When wurtzite LiF (P63mc) (-1% biaxial strain in the (11-20) plane) is calculated with GW (G0W0@PBE), the calculated minimum direct band gap is 12.03 eV. In the lab, unstrained LiF (Fm-3m) shows a band gap of 14.2 eV.
When hexagonal NaSnP (P6_3mc, no. 186) ((10-10) biaxial strain, ε_∥ = +3%, ε_⊥ = 0) is calculated with HSE06, the calculated minimum direct band gap is 1.380 eV.
We ran HSE06 on trigonal ScIn2Ga3N6 (P31m, no. 157) and found that its calculated minimum direct band gap is 2.608 eV.
We ran HSEsol on YScSi2O7 (C2) (+1.6% biaxial strain in the (100) plane, other dimensions held) and found that its calculated minimum direct band gap is 6.598 eV.
When CaCdF4 (P4/mmm) (+0.8% biaxial strain in the (100) plane) is calculated with HSE06, the calculated minimum direct band gap is 6.337 eV.
When Te (P3121) is calculated with GW (G0W0@LDA), the calculated minimum direct band gap is 0.649 eV. In the lab, it shows a band gap of 0.34 eV (bulk).
We ran GW (G0W0@PBE) on tetragonal zirconium(IV) oxide (P4_2/nmc, no. 137) (ε = +2% along [001], all other strain components zero) and found that its calculated minimum direct band gap is 5.702 eV. As measured, ZrO2 (tetragonal, P42/nmc) has a smallest direct gap of 5.87 eV (film, nanostructure, 5 nm layers in Al2O3 nanolaminate, Al2O3 absorption subtracted, optical transmission and reflection).
We ran PBE on Y3Sc2InN6 (Cm) and found that its calculated minimum direct band gap is 1.003 eV.
We ran PBEsol on SnGeO4 (Cmmm) (+2% biaxial strain in the (001) plane, other dimensions held) and found that its calculated minimum direct band gap is 0.255 eV.
When a sheet of tungsten(IV) sulfide (+0.5% in-plane uniaxial strain perpendicular to the shortest lattice vector) is calculated with r²SCAN, the calculated minimum direct band gap is 1.898 eV.
When orthorhombic SnGeTi2O8 (Pmmm, no. 47) (ε = +1.6% along [001], all other strain components zero) is calculated with PBE+U, the calculated minimum direct band gap is 1.690 eV.
We ran LDA on trigonal WMoSe2Te2 (P3m1, no. 156) (under 4.5 GPa pressure) and found that its calculated minimum direct band gap is 1.257 eV.
When Cs3CuO (P63/mmc) (-0.5% uniaxial strain along [1-100]) is calculated with mBJ, the calculated minimum direct band gap is 2.045 eV.
When vacancy-ordered double perovskite cesium hexachlorotellurate(IV) (Fm-3m, no. 225) (-0.5% [110] uniaxial strain) is calculated with HSE06@PBE, the calculated minimum direct band gap is 3.626 eV.
We ran GLLB-SC on monoclinic Mg2CdCaSe4 (Cm, no. 8) ((001) biaxial strain, ε = +2%) and found that its calculated minimum direct band gap is 3.523 eV.
When hexagonal barium diiodide (P-62m, no. 189) is calculated with revPBE, the calculated minimum direct band gap is 3.181 eV.
When CsKPdF6 (F-43m) (on the lattice of CsKNiF6) is calculated with HSEsol, the calculated minimum direct band gap is 4.449 eV.
When InGaS3 (R32) is calculated with HSE06+D3(BJ)-ATM, the calculated minimum direct band gap is 1.548 eV. In experiments on InGaS3 (P61), the band gap is 2.73 eV (imaging spectroscopic ellipsometry).
When orthorhombic Sb4Se3S3 (Pmn2_1, no. 31) ((010) biaxial strain, ε = -2.4%) is calculated with PBE0@PBE, the calculated minimum direct band gap is 1.914 eV. As measured, Sb4Se3S3 (alloy, Pnma) has a band gap of 1.33 eV (nanostructure, optical absorption).
When CuAu-type InGaAs2 is calculated with HSE06, the calculated minimum direct band gap is 0.761 eV. In experiments on Ga0.5In0.5As (alloy, F-43m), the band gap is 0.72 eV (polycrystal, 300 K, direct, n = 5e16 to 2.5e18 cm-3, photoconductivity).
We ran r²SCAN on Sr2SnPbO6 (P4/mmm) (at 4 GPa) and found that its calculated minimum direct band gap is 1.601 eV.
We ran PBEsol on monoclinic SnGe6SeTe6 (Cm, no. 8) (+4.5% [100] uniaxial strain) and found that its calculated minimum direct band gap is 0.465 eV.
We ran HSE06@PBE on wurtzite zinc monoxide ((0001) biaxial strain, ε = +0.75%) and found that its calculated minimum direct band gap is 2.582 eV. As measured, unstrained ZnO (P63mc) has a band gap of 3.37 eV (powder, 10 K, photoluminescence).
We ran HSE06@PBE on rhombohedral MgCdS2 (R3m, no. 160) ((10-10) biaxial strain, ε = -3%) and found that its calculated minimum direct band gap is 2.842 eV.